BaSnCO in P3m1
functional: PBEsol
density: 5.785 g/cm³
mean distance to the nearest neighbour: 2.224 Å
lattice constant a: 3.784 Å
lattice constant c: 6.574 Å
mean distance from the Sn site to its 4 nearest neighbours: 2.204 Å

monoclinic HfO2
functional: PBE
density: 9.847 g/cm³
mean distance to the nearest neighbour: 2.094 Å
lattice constant a: 5.167 Å
lattice constant b: 5.217 Å
lattice constant c: 5.343 Å
β of the conventional cell: 99.73 °
experiment: density = 10050 kg/m³ (monoclinic), a = 5.117, b = 5.175, c = 5.291 Å (on the paper's own axes)

Sc2In2GaN5 in Cm
functional: PBEsol
density: 6.691 g/cm³
mean distance to the nearest neighbour: 2.200 Å
lattice constant a: 10.45 Å
lattice constant b: 3.192 Å
lattice constant c: 7.801 Å
β of the conventional cell: 118.8 °

HfSiO4 in I4_1md
functional: r2SCAN
density: 7.402 g/cm³
mean distance to the nearest neighbour: 1.804 Å
lattice constant a: 6.382 Å
lattice constant c: 5.961 Å
mean distance from the Hf site to its 6 nearest neighbours: 2.051 Å
experiment: HfSiO4 (hafnon, I41/amd): density = 6.97 g/cm³ (calculated from X-ray cell, synthetic)

ideal beta-cristobalite GeO2, (110) biaxial strain, ε = -2%
functional: PBEsol
density: 2.750 g/cm³
mean distance to the nearest neighbour: 1.724 Å
shortest distance from Ge to its first shell of neighbours: 1.720 Å
longest distance from Ge to its first shell of neighbours: 1.731 Å
strain normal to the (110) plane: 2.182 %
experiment: unstrained GeO2 (rutile, P42/mnm): density = 6.286 g/cm³ (293 K, X-ray)

MnFePd6 in Fm-3m, (001) biaxial strain, ε = -1.5%
functional: PBEsol
density: 11.07 g/cm³
mean distance to the nearest neighbour: 2.678 Å
shortest distance from Pd to its first shell of neighbours: 2.678 Å
longest distance from Pd to its first shell of neighbours: 2.725 Å
strain normal to the (001) plane: 1.912 %

ordered HgS0.5Se0.5 in P-4m2
functional: PBEsol
density: 7.789 g/cm³
mean distance to the nearest neighbour: 2.587 Å
lattice constant a: 4.256 Å
lattice constant c: 6.027 Å
mean distance from the Hg site to its 4 nearest neighbours: 2.608 Å

TaAsO in P2_1/c
functional: PBE
density: 9.545 g/cm³
mean distance to the nearest neighbour: 2.222 Å
lattice constant a: 6.113 Å
lattice constant b: 5.721 Å
lattice constant c: 5.489 Å
β of the conventional cell: 99.70 °

BiSb3Si4O14 in R-3m
functional: PBE
density: 6.326 g/cm³
mean distance to the nearest neighbour: 1.929 Å
lattice constant a: 6.976 Å
lattice constant c: 17.01 Å
mean distance from the Si site to its 6 nearest neighbours: 1.858 Å

GaAlTe3 in C2/m
functional: r2SCAN
density: 5.465 g/cm³
mean distance to the nearest neighbour: 2.663 Å
lattice constant a: 17.76 Å
lattice constant b: 4.164 Å
lattice constant c: 8.084 Å
β of the conventional cell: 102.9 °

Sn6SSe5 in P2/m
functional: PBE
density: 5.761 g/cm³
mean distance to the nearest neighbour: 2.996 Å
lattice constant a: 7.379 Å
lattice constant b: 4.264 Å
lattice constant c: 10.44 Å
β of the conventional cell: 90.01 °

AgCuAl3 in P3m1
functional: PBEsol
density: 5.237 g/cm³
mean distance to the nearest neighbour: 2.504 Å
lattice constant a: 4.219 Å
lattice constant c: 5.191 Å
mean distance from the Ag site to its 11 nearest neighbours: 2.730 Å